First-principles data

GGA-PBE run on Ga3AlP4 (Cm) finished: calculated electronic band gap = 1.49 eV
GGA-PBE run on NaLaTi2O6 (I-42m), biaxially strained by -2.4% in the (100) plane finished: calculated electronic band gap = 2.08 eV
GGA-PBEsol run on Zr2GeSiS2 (P-4m2), biaxially strained by -0.8% in the (001) plane finished: calculated electronic band gap = 0.00 eV
GGA-PBEsol run on La6MgInC2 (P4/mmm) finished: calculated electronic band gap = 0.00 eV
GW (G0W0 from PBE) run on AlB2N3 (Cm), at 12 GPa finished: calculated electronic band gap = 4.32 eV
GGA-PBE run on Na4AuCuP2 (C2/m), biaxially strained by -1.5% in the (100) plane finished: calculated electronic band gap = 0.54 eV
r²SCAN run on cubic CaTiO3, biaxially strained by -1% in the (001) plane finished: calculated electronic band gap = 2.31 eV [measured: unstrained CaTiO3 (orthorhombic perovskite, Pnma): band gap = 3.62 eV (powder, 300 K, UV-vis diffuse reflectance)]
r²SCAN run on La2YTaO7 (Cmmm) finished: calculated electronic band gap = 3.74 eV